Calculated properties

Sr5P2Cl4 (P2/m) by r2SCAN → theoretical E_gap 1.64 eV
TiMnI5 (C2/m), double counting: following, kelvin: 600 by PBEsol+DMFT at 600 K, paramagnetic → largest dynamically screened local magnetic moment along a single axis in the paramagnetic phase (DMFT) 4.8 Bohr magnetons, largest instantaneous local magnetic moment along one axis from DMFT 4.86 Bohr magnetons
CrCs2Se2 (Cmcm) by PBE → maximum local magnetic moment 3.28 Bohr magnetons, spontaneous magnetization 0.00 T, energy of the lowest non-ferromagnetic order relative to the ferromagnetic state -101 meV per magnetic atom
parkerite (Bi2Ni3S2) by PBE → ΔHf -0.30 eV/atom
rubidium germanium triiodide (Pnma) by r2SCAN+rVV10 → cell volume per atom 38.0 Å³/atom; vs observed: RbGeI3 (Pm-3m): volume = 43.07 Å³/atom (diffraction)
Sr2Fe4Cr2O11 (P1) by r2SCAN+U → net spin moment 0.00 μB/atom
ZnCuTb (Imm2) by r2SCAN (remark: 4f moments left out) → net spin moment 0.00 μB/atom
Nb6TlS8 (P-6) by r2SCAN → theoretical E_gap 0.00 eV
Cd2P3I (C2/c) by HSE06 → theoretical E_gap 1.80 eV; vs observed: band gap = 1.74 eV (powder)
RbLuW2O8 (R-3) by HSE06 → theoretical E_gap 6.56 eV
BaSi3P2S4 (P21) by r2SCAN+rVV10 → cell volume per atom 22.7 Å³/atom
MnLiSe2 (P-6m2) by PBE → crystal density 4.21 g/cm3, ΔE vs. competing phases 146 meV per atom, cohesive energy (E_coh) 3.31 eV/atom, DOS at EF 0.33 per eV per atom